Simulation summary

Task: estimate the GGA-PBEsol result for AgF2 [P21/c] (+0.5% biaxial strain in the (001) plane).
Answer: mean atomic volume 15 A^3/atom
Experiment gives unstrained AgF2 (Pbca) a volume of 13.80 Å³/atom (diffraction).

Q: What does GGA-PBEsol give for Ti2AlC [No. 160]?
A: The mean atomic volume is 14 A^3/atom.

Q: What does HSE06 hybrid DFT give for AlB2-type YB2 [P6/mmm]?
A: The mean atomic volume is 12 A^3/atom.
As measured, it has a volume of 12.12 Å³/atom (diffraction).

Q: What does GGA-PBEsol give for Pd9AlIn2 [No. 71] (+2.4% equibiaxial strain in (001))?
A: The mean atomic volume is 15 A^3/atom.

Task: estimate the GGA-PBEsol result for Ca2Cu2SbAs [No. 187].
Answer: mean atomic volume 21 A^3/atom

Task: estimate the MACE-MPA-0 (machine-learned potential) result for Lu3C2 [No. 164].
Answer: mean atomic volume 19 A^3/atom

Q: What does MS-B86bl give for InAl2P3 [I-4m2]?
A: The mean atomic volume is 22 A^3/atom.

Task: estimate the MS-B86bl result for Ti2TaAl5 [No. 47].
Answer: mean atomic volume 16 A^3/atom

Q: What does PET-MAD-S 1.6 (machine-learned potential) give for Ca3Ga2As4 [No. 15]?
A: The mean atomic volume is 24 A^3/atom.

Task: estimate the HSE06 hybrid DFT result for TaRh2 [No. 63] (-3.6% equibiaxial strain in (010)).
Answer: mean atomic volume 14 A^3/atom

Task: estimate the PET-OMat-S (machine-learned potential) result for ScPt2In [No. 194].
Answer: mean atomic volume 19 A^3/atom

Q: What does PET-MAD-S 1.6 (machine-learned potential) give for La2InGe [No. 123]?
A: The mean atomic volume is 28 A^3/atom.

Task: estimate the PBEsol+D3(BJ) result for Ga4As3Bi [No. 215].
Answer: mean atomic volume 24 A^3/atom

Q: What does r2SCAN meta-GGA give for Ga4AlP3As2 [R3m] (+3% biaxial strain in the (10-10) plane)?
A: The mean atomic volume is 22 A^3/atom.

Task: estimate the GGA-PBEsol result for Ba3Al2MoO9 [No. 164].
Answer: mean atomic volume 12 A^3/atom

Q: What does r²SCAN+rVV10 give for CuCoPd2As2 [No. 115]?
A: The mean atomic volume is 14 A^3/atom.